Q: What does LDA give for a wurtzite CdTe(11-20) slab in P63mc (film 9.2 angstroms in thickness)?
A: The ionisation energy is 5.55 eV.
As measured, CdTe (F-43m) has an ionisation energy of 5.7 eV.

Q: What does PBE+U give for a HfTiO4(100) slab in I-4m2 (film 3.9 angstroms in thickness)?
A: The ionisation energy is 7.11 eV.

Task: estimate the HSE06@PBE result for the (100) surface of GaAlTeO6 in P-421m (4.6 Å film).
Answer: ionisation energy 9.42 eV

Task: estimate the PBE result for a two-dimensional crystal of orthorhombic GeSe (number of layers: 3).
Answer: ionisation energy 4.52 eV
In the lab, GeSe (orthorhombic layered, Pnma) shows an ionisation energy of 5.48 eV (XPS).

Task: estimate the LDA result for a (110)-oriented film of CdSe (~13 Å thick).
Answer: ionisation energy 5.90 eV

Task: estimate the HSE06@PBE result for a two-dimensional crystal of BiSbSe2I2 in Pmc21 (number of layers: 2).
Answer: ionisation energy 6.47 eV

Task: estimate the PBE+D3(BJ) result for a wurtzite MgTe(10-10) slab (film 8.0 angstroms in thickness).
Answer: ionisation energy 5.84 eV

Task: estimate the PBEsol result for a La2CdSnO6(001) slab in P21/c (film 12.0 angstroms in thickness).
Answer: ionisation energy 5.30 eV

Q: What does r²SCAN+D3(BJ) give for a GeSiO4(010) slab in Cmmm (film 6.1 angstroms in thickness)?
A: The ionisation energy is 8.33 eV.

Q: What does AM05 give for a sheet of Mo3Se2S4?
A: The ionisation energy is 5.65 eV.

Q: What does PBE give for the (100) surface of BaTa2O6 in Pbam (12.2 Å film)?
A: The ionisation energy is 5.57 eV.

Q: What does PBE+D3 give for the (11-20) facet of α-alane (AlH3) (film 4.5 angstroms in thickness)?
A: The ionisation energy is 6.40 eV.

Task: estimate the LDA result for a sheet of SnSO4 in Pnma (1 layer).
Answer: ionisation energy 8.00 eV

Q: What does PBE give for the (0001) surface of β-Sn3N4 in P63/m (8.6 Å film)?
A: The ionisation energy is 5.52 eV.
As measured, Sn3N4 (Fd-3m) has an ionisation energy of 5.9 eV (film).

Q: What does PBE give for the (11-20) surface of wurtzite MgO in P63mc (5.0 Å film)?
A: The ionisation energy is 5.35 eV.
Experiment gives MgO (Fm-3m) an ionisation energy of 6.7 eV (MIES).

Q: What does PBE give for a CdZnO2(11-20) slab in R3m (film 5.1 angstroms in thickness)?
A: The ionisation energy is 5.67 eV.